r²SCAN run on Ge7S3Se4 in R3m, R3m atomic arrangement with 43% mixed pairs finished: calculated smallest direct gap = 0.370 eV
HSE06@PBE run on wurtzite CdTe in P63mc, at 0.5 GPa finished: calculated smallest direct gap = 1.343 eV [experiment: CdTe (P63mc): band gap = 1.47 eV (film, UV-Vis absorption)]
HSE06@PBE run on ordered Sn1.5Ge1.5N4 in P-6, +1% (0001) biaxial strain finished: calculated smallest direct gap = 1.595 eV
PBE run on MgTa2O6 in P42/mnm, under uniaxial strain of +1.6% in the [001] direction, other dimensions fixed finished: calculated smallest direct gap = 2.876 eV [experiment: MgTa2O6 (P42/mnm): optical gap = 4.28 eV (at an unstated temperature, from the absorption edge in transmission, on a single crystal)]
PBE0 run on ScAl2BN4 in Pm finished: calculated smallest direct gap = 5.078 eV
RPBE run on MgScYO4 in Aem2, at p = 6 GPa finished: calculated smallest direct gap = 3.690 eV
HSE06 run on BiSi2NbO8 in I-4m2 finished: calculated smallest direct gap = 2.112 eV
PBE run on CHfSiO6 in P1, +2% (100) biaxial strain finished: calculated smallest direct gap = 4.667 eV